With PET-OMat-S+D3(BJ) (machine-learned potential), we obtain for Cd2PI (R3m) a formation energy per atom of -0.3 eV/atom. With r²SCAN, we obtain for cubic PtSnY (No. 216) a calculated energy band gap of 0.0 eV. Calculations on trigonal AlAsIn2P2 (No. 156) (on the lattice of In2GaP2As) with MACE-MPA-0 (machine-learned potential) yield a K0 of 68 GPa. With PET-OMat-S (machine-learned potential), we obtain for L10 NiPd (P4/mmm) (+3.6% shear strain between [100] and [001]) an elastic strain energy of 5.495 meV/atom and a shear stress of 3.710 GPa. Calculations on W3NbSe3Te5 (Pm) with r2SCAN+D3(BJ) yield a near-Fermi-level density of states (DOS, window half-width ≈ 0.4 eV) of 0.300 states/eV per atom. With r2SCAN+SOC, we obtain for rock-salt indium(III) phosphide (No. 225) a K0 of 86 GPa. Experimentally, InP (Fm-3m) has a bulk modulus of 130 GPa (6-coordinate, high-pressure phase). With PBE, we obtain for monoclinic CNZr4 (No. 13) a density ρ of 6.379 g/cm3, a mean nearest-neighbor separation of 2.265 Å, a lattice parameter a of 5.823 Å, a lattice parameter b of 6.491 Å, a c lattice constant of 5.823 Å and a conventional unit cell angle β of 112.3 degrees. With PW91, we obtain for MnFeCo3Pd3 (Pmmm) (+3% shear strain between [100] and [001]) a near-Fermi-level density of states (DOS, window half-width ≈ 0.2 eV) of 1.131 states/eV per atom, a spin polarisation in the vicinity of the Fermi level of -16.87 % and a largest on-site spin moment of 2.997 Bohr magnetons. Calculations on orthorhombic HfO8SiSn2 (No. 47) (+2% biaxial strain in the (001) plane, other dimensions held) with HSE06@PBE yield a calculated energy band gap of 3.1 eV. With GFN1-xTB (tight binding), we obtain for beta-gallium(III) nitride (+0.8% uniaxial strain along [001]) (remark: without LO-TO splitting) a highest phonon wavenumber at q = 0 (without LO–TO splitting) of 408 cm^-1. When unstrained GaN (F-43m) is measured, the highest zone-centre phonon is 552 cm⁻¹. Calculations on MoVS2Se2 (P3m1) (+1.5% biaxial strain in the (0001) plane) with PBE+D3(BJ) yield a mean atomic volume of 19 Å³/atom. With PET-OMat-S (machine-learned potential), we obtain for HfNbCN (P3m1) a K0 of 251 GPa.